mBJ run on Cd3Hg3S5Se (space group Cm) finished: direction-averaged hole mass mh (harmonic mean) = 0.394 mₑ
DFT (PBE) run on AuC2CoSe2 (space group Pc), under biaxial strain of -0.5% in the (001) plane finished: average volume per atom = 13.7 Å^3/atom
DFT (PBEsol) run on antiperovskite CInSc3 finished: bulk modulus B = 106 GPa
PET-OMat-S (machine-learned potential) run on GeIr4Pd4Si7 (space group Pm) finished: Voigt–Reuss–Hill shear modulus = 73.24 GPa, Young's modulus E in the Hill approximation = 192.5 GPa, Poisson's ratio (Hill) = 0.314, polycrystalline longitudinal sound velocity = 5.169 km s⁻¹, polycrystalline shear wave velocity = 2.690 km s⁻¹, Debye temperature from elastic constants = 363.3 K
DFT (r2SCAN) run on CdHgSe2 (space group P3m1), under biaxial strain of +1% in the (0001) plane finished: average volume per atom = 29.6 Å^3/atom
HSE06@PBE run on Al5InN6 (space group Cm) finished: computed bandgap energy = 3.92 eV
rev-vdW-DF2 run on CuO6Sn5 (space group P4mm), under biaxial strain of -1.2% in the (001) plane finished: electronic density of states near the Fermi level (within about 0.4 eV) = 0.135 states/eV per atom, strain energy per atom = 3.128 meV per atom, average in-plane stress (tensile positive) = -2.337 GPa
DFT (LDA) run on indium antimonide, under biaxial strain of +3% in the (001) plane finished: average volume per atom = 34.5 Å^3/atom [measured: unstrained InSb (F-43m): volume = 34.12 Å³/atom (diffraction)]
DFT (PBE) run on Re3S4Te4W (space group R3m) (remark: doubtful: it includes the strain energy of another functional's geometry) finished: formation energy per atom = -0.40 eV atom⁻¹
DFT (PBE) run on gallium nitride, under biaxial strain of -0.75% in the (0001) plane finished: effective mass of electrons = 0.16 mₑ [measured: unstrained GaN (wurtzite, P63mc): electron mass = 0.23 m_e (infrared spectroscopy)]
PET-MAD-S 1.6 (machine-learned potential) run on HfSi8Ti3 (space group C222), under biaxial strain of -1% in the (001) plane finished: strain energy per atom = 3.061 meV per atom, average in-plane stress (tensile positive) = -3.420 GPa
DFT (PBEsol) run on F2STa (space group P4/mmm), under biaxial strain of +2% in the (001) plane finished: out-of-plane strain ε⊥ for the (001) orientation = -0.238 %
MACE-MPA-0 (machine-learned potential) run on Li2MoO4Zr (space group P-6m2), under biaxial strain of +3% in the (0001) plane finished: strain energy per atom = 20.62 meV per atom, average in-plane stress (tensile positive) = 10.21 GPa
PBE+U run on iron(II) oxide (space group I-4m2) finished: computed bandgap energy = 0.24 eV
MACE-MPA-0 (machine-learned potential) run on Co3MgO4 (space group P3m1) (remark: not the ground state) finished: single-crystal elastic constant C44 = 46.43 GPa
DFT (r2SCAN) run on Hf3Nb2Se10 (space group I4/mmm) finished: computed bandgap energy = 0.00 eV
DFT (PBEsol) run on GeHf3O8 (space group R3m) finished: crystallographic density Dx = 3.731 g/cm³, lattice parameter c = 30.37 angstrom, Hf-site bond length averaged over the 4 nearest neighbours = 1.927 angstrom
DFT (PBE) run on Y2InGaO6 (space group P-6m2), at 3 GPa finished: relative volume change = -1.908 %
PET-OMat-S (machine-learned potential) run on YMgBiSb (space group P4/nmm) finished: average volume per atom = 27.1 Å^3/atom
GW (G₀W₀@PBEsol) run on MoS3SeW (space group P3m1), under biaxial strain of -1.5% in the (0001) plane finished: computed bandgap energy = 1.24 eV
PET-OMat-S (machine-learned potential) run on FeSi-type cobalt monosilicide, ε_[001] = -3%, uniaxial finished: average volume per atom = 10.7 Å^3/atom
DFT (r2SCAN) run on MnCrP2 (space group P-3m1), on the lattice of MnVP2 finished: net spin moment = 0.81 μB per atom
GW (G₀W₀@LDA) run on rhombohedral KNbO3 (space group R3m) finished: computed bandgap energy = 3.81 eV
r²SCAN+D3(BJ) run on In2SSe (space group P-1) (remark: doubtful: it includes the strain energy of another functional's geometry) finished: formation energy per atom = -0.69 eV atom⁻¹